compound	space group	system	method	remark	result	observed
NaBi	-	film with its surfaces parallel to the (110) planes, ~14 Å thick ({100} of the parent cubic lattice), outermost Na replaced by K	DFT (LDA)	doubtful	electronic density of states near the Fermi level (within about 0.2 eV) 0.475 states/eV per atom	-
LaAl₂Ge₂	P3̄m1	(112̄0) slab, d_slab = 6.5 Å	DFT (PBEsol)	-	electronic density of states near the Fermi level (within about 0.2 eV) 0.329 states/eV per atom	-
Fe2NiO3	I4/mmm	(001) surface, 6.5 Å film	DFT (PBE)	doubtful	electronic density of states near the Fermi level (within about 0.2 eV) 0.853 states/eV per atom	-
Li₂ZnGe	F4̄3m	(110) slab, d_slab = 4.3 Å	PBE+D3(BJ)	doubtful	electronic density of states near the Fermi level (within about 0.2 eV) 0.124 states/eV per atom	-
Tl₃Pb	P6₃/mmc	-	DFT (PBE)	-	electronic density of states near the Fermi level (within about 0.2 eV) 0.489 states/eV per atom	-
BaZrO₂	R3m	(112̄0) slab, d_slab = 7.5 Å	DFT (PBE)	-	electronic density of states near the Fermi level (within about 0.2 eV) 0.658 states/eV per atom	-
hcp Co	P6₃/mmc	-	DFT (PBEsol)	-	electronic density of states near the Fermi level (within about 0.2 eV) 0.872 states/eV per atom; degree of spin polarisation around EF -65.20 %; largest atomic spin magnetic moment 1.725 μ_B	ordered moment = 1.71 μB (powder, for Co)
SrScSi₄	I4̄m2	(100) slab, d_slab = 6.3 Å	DFT (PBEsol)	doubtful	electronic density of states near the Fermi level (within about 0.2 eV) 0.461 states/eV per atom	-